compound, symmetry, functional, average volume per atom [Å^3/atom], measured
AsBe₂K₂P, P-6m2, vdW-DF-cx, 21.5, -
Al₆IrLa, P4/mmm, LDA, 18.7, -
AuGaHf, F-43m, TM, 19.7, -
low-pressure magnesium boron nitride, -, PET-OMat-S (machine-learned potential), 12.7, volume 12.46 Å³/atom (diffraction)